DFT results

We ran CHGNet 0.3.0 (machine-learned potential) on MnTi2O4 (Fd-3m) and found that its cell volume per atom is 11.5 Å³/atom. We ran GGA-PBEsol on B2CS (R3m) ((11-20)-plane biaxial strain: -2.4%) and found that its E_strained − E_unstrained is 13.98 meV/atom and its average in-plane stress (tensile positive) is -10.94 GPa. When KLiMn3O6 (C2) is calculated with PBE+U, the directionally averaged hole effective mass (harmonic mean) is 2.500 m_e and the highest spin magnetic moment among all atomic sites is 3.796 μ_B. We ran r²SCAN+D3(BJ) on CuSn2ZnO4 (P4mm) (at 1.5 gigapascals) and found that its a is 3.796 Å, its unit cell dimension c is 7.615 Å, its density ρ is 6.512 g/cm^3, its average nearest-neighbor distance is 2.030 Å, its distance from oxygen to the closest atom in its first coordination shell is 1.929 Å and its maximum distance from O to its first-shell neighbors is 2.181 Å. We ran optB88-vdW on TaWS4 (P-6m2) and found that its density of states within about 0.2 eV of the Fermi energy is 0.397 states/eV per atom. We ran GGA-PBE on Mo3Al5 (P4/mmm) (applied [110]–[001] shear of +3%) and found that its density of states within about 0.2 eV of the Fermi energy is 0.705 states/eV per atom, its E_strained − E_unstrained is 3.427 meV/atom and its σ_shear is 2.375 GPa. We ran GGA-PBEsol on AgSn3 (Pm-3m) (applied [001]–[110] shear of +4.5%) and found that its average electron speed at the Fermi level is 7.993 10⁵ m/s. When MnTiO3 (Imma) is calculated with GGA-PBEsol (remark: not the ground state; doubtful: the gap is so narrow that the bands may be inverted), the directionally averaged hole effective mass (harmonic mean) is 1.317 m_e. When HfSe2 (P6_3/mmc) is calculated with optB88-vdW, the G_Hill is 16.95 GPa, the polycrystalline Young's modulus (Hill) is 44.09 GPa, the relative energy (octahedral 1T polymorph taken as zero) is 190.3 meV/atom and the νH is 0.301. In the lab, unstrained CuBr2 (C2/m) shows a volume of 25.58 Å³/atom (293 K, diffraction). We ran GFN1-xTB (tight binding) on CuBr2 (C2/m) (-0.8% biaxial strain in the (001) plane) (remark: doubtful: it relaxed to a cell whose proportions differ from the given one's by over 8%) and found that its cell volume per atom is 23.9 Å³/atom. When WO3 (Pm-3m) is calculated with GGA-PBEsol (remark: without LO-TO splitting), the highest optical phonon frequency at Γ is 582 cm^-1. When Sn6GeSi9 (R3m) is calculated with GFN1-xTB (tight binding), the G_Hill is 11.42 GPa, the polycrystalline Young's modulus (Hill) is 32.19 GPa, the C11 is 64.70 GPa, the C12 is 50.47 GPa, the C13 is 55.05 GPa and the C33 is 103.3 GPa.